Computed values

Within rev-vdW-DF2, α-Sm (R-3m, no. 166) is found to have a cell parameter a of 3.603 angstrom and a c-axis lattice parameter of 26.007 angstrom. In experiments on Sm (R-3m), a = 3.626, c = 26.18 Å (rhombohedral, hexagonal axes).
Within rev-vdW-DF2, antifluorite Li₂Se (Fm-3m, no. 225) is found to have a cell parameter a of 5.982 angstrom. As measured, Li2Se (Fm-3m) has a = 6.01 Å (cF12).
hexagonal Hg₃AsS₄Br (P6₃mc, no. 186) was studied in DFT (r2SCAN), where its cell parameter a equals 7.505 angstrom and its c-axis lattice parameter equals 9.626 angstrom. Experiment gives it a = 7.437, c = 9.347 Å (single crystal, 293 K, single-crystal X-ray diffraction).
NbFeSb (F-43m) was studied in revPBE+D3, where its cell parameter a equals 5.866 angstrom. Experimentally, it has a = 5.956 Å (300 K, powder XRD).
CaBi2 (Cmcm) was studied in AM05, where its cell parameter a equals 4.728 angstrom, its length of lattice vector b equals 16.855 angstrom and its c-axis lattice parameter equals 4.514 angstrom. Measurements on CaBi2 (Cmcm) find a = 4.696, b = 17.081, c = 4.611 Å (orthorhombic ZrSi2 type, 300 K, powder XRD, on the paper's own axes).
Within MS2, monoclinic RbPb₂Cl₅ (P2₁/c, no. 14) is found to have a cell parameter a of 8.973 angstrom, a length of lattice vector b of 8.032 angstrom, a c-axis lattice parameter of 12.596 angstrom and a beta of 90.17 degrees.
Within r2SCAN+D3, wittichenite BiCu₃S₃ is found to have a cell parameter a of 6.595 angstrom, a length of lattice vector b of 7.462 angstrom and a c-axis lattice parameter of 10.497 angstrom. Experimentally, it has a = 6.706 Å (300 K, powder XRD, on the paper's own axes).
tetragonal Eu₂ZnGe₂OS₆ (P-42₁m, no. 113) was studied in optB86b-vdW, where its cell parameter a equals 9.330 angstrom and its c-axis lattice parameter equals 6.099 angstrom. When it is measured, a = 9.397, c = 6.159 Å (powder XRD).
h-YMnO₃ (P6₃cm, no. 185) was studied in rVV10, where its cell parameter a equals 6.154 angstrom and its c-axis lattice parameter equals 11.580 angstrom. In the lab, it shows a = 6.14, c = 11.393 Å (hexagonal, diffraction).
AlB2-type TiB₂ was studied in HSEsol, where its cell parameter a equals 3.003 angstrom and its c-axis lattice parameter equals 3.176 angstrom. When it is measured, a = 3.03, c = 3.23 Å.
Within HSEsol, monoclinic GaTe is found to have a cell parameter a of 17.604 angstrom, a length of lattice vector b of 4.059 angstrom, a c-axis lattice parameter of 10.525 angstrom and a beta of 105.48 degrees. Measurements on it find a = 17.404, b = 4.077, c = 10.456 Å (on the paper's own axes).
Within DFT (r2SCAN), lillianite (Pb₃Bi₂S₆) is found to have a cell parameter a of 4.111 angstrom, a length of lattice vector b of 13.511 angstrom and a c-axis lattice parameter of 20.828 angstrom. Experiment gives it a = 4.09, b = 13.58, c = 20.51 Å (diffraction, on the paper's own axes).